First-principles data

| formula | space group | system | experiment | method | remark | result |
|---|---|---|---|---|---|---|
| Li2RbBrCl2 | Immm | uniaxial strain ∥ [010]: +1.6% | - | DFT-HSE06 | - | average electron effective mass 0.40 m₀ |
| AuAl | P21/m | - | - | r2SCAN+SOC | - | D(E) averaged from about 0.2 eV below to about 0.2 eV above E_F 0.216 states/eV per atom |
| Sn2Al2O7 | C2/c | - | - | DFT-PBEsol | doubtful | harmonic mean of the directional hole effective masses 1.631 m₀ |
| SnSi3C2Ge2 | Cm | P = 1.5 GPa | - | WC | - | D(E) averaged from about 0.2 eV below to about 0.2 eV above E_F 0.243 states/eV per atom |
| Sn2ZrHfS8 | C2/m | -1.2% (001) biaxial strain | - | SevenNet-l3i5 (machine-learned potential) | - | energy relative to the unstrained structure 1.726 meV per atom; mean in-plane normal stress in the tension-positive convention -0.978 GPa |
| Cd2RuZr6 | P-62m | - | - | WC | doubtful: it includes the strain energy of another functional's geometry | formation energy -0.18 eV atom⁻¹ |
| Mg4Sn3Se5Te2 | R3m | - | - | MS-PBEl | doubtful: it includes the strain energy of another functional's geometry | formation energy -0.75 eV atom⁻¹ |
| AlRuCaBaO6 | F-43m | - | - | DFT-r2SCAN | not the ground state | formation energy -2.52 eV atom⁻¹ |
| SnCuU | P63/mmc | +3% (0001) biaxial strain | - | DFT-r2SCAN | - | D(E) averaged from about 0.2 eV below to about 0.2 eV above E_F 0.877 states/eV per atom; spin polarization near E_F 33.37 %; maximum local spin moment 2.510 μ_B; energy relative to the unstrained structure 18.47 meV per atom; mean in-plane normal stress in the tension-positive convention 4.843 GPa |
| AlCsSe2 | C2/c | - | - | DFT-PBEsol | - | K_0 15 GPa |
| vanadium diselenide | P63mc | fixed TaSe2 cell | - | vdW-DF2 | - | D(E) averaged from about 0.4 eV below to about 0.4 eV above E_F 0.500 states/eV per atom; spin polarization near E_F 16.55 %; maximum local spin moment 1.097 μ_B |
| C14H4Se12 | P21 | on the lattice of C14H4S12 | - | DFT (LDA) | - | harmonic mean of the directional hole effective masses 0.990 m₀ |
| Cr7Ir | P4/mmm | - | - | PBEsol+DMFT | - | largest screened d-shell local moment in the paramagnetic phase 0.299 μ_B; largest instantaneous d-shell magnetic moment 2.017 μ_B; mass enhancement m*/m 1.295 |
| GaCuDy2 | P4/mmm | uniaxial strain ∥ [001]: -2.25% | - | PBEsol+SOC | not the ground state | D(E) averaged from about 0.2 eV below to about 0.2 eV above E_F 3.977 states/eV per atom; maximum local spin moment 4.506 μ_B; maximum absolute m_orb over all atomic sites 3.237 μ_B |
| TiWNiAl5 | P2 | +3% uniaxial strain along [010] | - | DFT-PBEsol | - | D(E) averaged from about 0.2 eV below to about 0.2 eV above E_F 0.636 states/eV per atom; energy relative to the unstrained structure 10.57 meV per atom; stress along the uniaxial loading direction (positive for tension) 7.612 GPa |
| ZnAuNi2 | P4/mmm | - | - | DFT-HSE06 | doubtful: the cell isn't fully relaxed | net magnetic moment μ 0.25 Bohr magnetons per atom |
| CsScTe2 | Ama2 | - | - | DFT-HSE06 | - | mean atomic volume 51.8 Å3/atom |
| RhK3ClF5 | Cm | - | - | DFT-HSE06 | - | calculated minimum direct band gap 4.326 eV |
| FeAlAg2Cl6I2 | P1 | non-spin-polarized | - | DFT-r2SCAN | - | mean atomic volume 30.4 Å3/atom |
| SnCu2BeTe4 | I-4 | - | - | DFT-r2SCAN | - | lattice constant a 6.023 Å; cell length c 11.94 Å; mass density 5.866 g/cm3; mean NN distance 2.539 Å |
| Bi2WO6 | C2/m | -3% uniaxial strain along [010] | - | DFT-HSE06 | - | calculated minimum direct band gap 3.299 eV |
| Heusler TiCo2Sn | Fm-3m | +3% biaxial strain in the (110) plane, other dimensions held | unstrained TiCo2Sn (Fm-3m): ordered moment 1.03 μB (for Co, Moment per Co) | DFT-PBEsol | - | D(E) averaged from about 0.2 eV below to about 0.2 eV above E_F 0.365 states/eV per atom; mean Fermi speed 2.939 10⁵ m/s; spin polarization near E_F 53.79 %; maximum local spin moment 1.053 μ_B; energy relative to the unstrained structure 28.94 meV per atom; mean in-plane normal stress in the tension-positive convention 10.95 GPa |
| Ti8N | P42/mnm | - | - | DFT-r2SCAN | without LO-TO splitting | maximum zone-center phonon frequency (no LO-TO splitting) 595 cm⁻¹ |
| massicot (lead monoxide) | - | - | bulk modulus 23 GPa (massicot (β-PbO), 298 K, isothermal) | rev-vdW-DF2 | - | K_0 25 GPa |